When cubic La3S4 (I-43d, no. 220) is calculated with r2SCAN, the magnetization M is 0.0 μB per atom. When cubic CoS2 (Pa-3, no. 205) is calculated with revPBE+D3, the spin magnetic moment of Co is 0.84 μ_B. Experimentally, CoS2 (Pa-3) has an ordered moment of 0.882 μB (pyrite type, single crystal, for Co, 20 K, unpolarised neutron diffraction). When Co2FeSi (Fm-3m) is calculated with r2SCAN, the formation energy per atom is -0.4 eV/atom. Experimentally, it has a formation enthalpy of -154 kJ/mol (powder, 298 K, high-temperature direct synthesis calorimetry). We ran rev-vdW-DF2 on CdCl2-type MnCl2 and found that its formation energy per atom is -1.2 eV/atom. When it is measured, the formation enthalpy is -483.8 kJ/mol (298 K). When GdFeO3 perovskite is calculated with PBE, the high-frequency dielectric constant is 11.5. We ran r2SCANh on monoclinic NbS2Cl2 (C2/m, no. 12) and found that its formation energy per atom is -1.3 eV/atom. When orthorhombic Cs2HgCl4 (Pnma, no. 62) is calculated with r2SCAN0, the computed minimum direct energy gap is 5.39 eV. When Cu3SbSe4 (I-42m) is calculated with r2SCANh, the elastic stiffness c33 is 87.8 GPa, the elastic stiffness c44 is 37.9 GPa and the elastic stiffness c66 is 38.1 GPa.